When Cd$_{2}$ScZn (F$\bar{4}$3m) is calculated with vdW-DF3-opt2, the heat of formation is -0.23 eV/atom.
When K$_{2}$ZnSe$_{2}$ (Ibam) is calculated with r2SCAN meta-GGA (remark: without LO-TO splitting), the top zone-centre optical mode is 223 cm⁻¹.
When PtS (P42/mmc) (at 9 GPa) is calculated with HSE06 hybrid DFT, the volume is 17.5 Å³ per atom. Experimentally, PtS (P42/mmc) at ambient pressure has a volume of 18.36 Å³/atom (diffraction).
We ran r2SCAN meta-GGA on Nb$_{3}$Mo$_{2}$WB$_{6}$ (C2) (remark: without LO-TO splitting) and found that its top zone-centre optical mode is 686 cm⁻¹.
We ran PET-MAD-S 1.6 (machine-learned potential) on chalcopyrite CuTlTe$_{2}$ ((001)-plane biaxial strain: -0.5%) and found that its lowest optical-branch frequency at the BZ center (negative for an imaginary mode) is 43.83 cm⁻¹.
When AgH$_{4}$MoNS$_{4}$ (I$\bar{4}$) is calculated with MS2, the calculated E$_{gap}$ is 1.49 eV.
We ran r2SCAN meta-GGA on scandium(III) sulfide (Sc$_{2}$S$_{3}$) (C2/m) ([010] axis strained uniaxially by -1.5%) and found that its static relative permittivity is 18.3.
When YVOSe$_{2}$ (C2/m) is calculated with r2SCAN meta-GGA, the magnetization M is 0.40 μB per atom.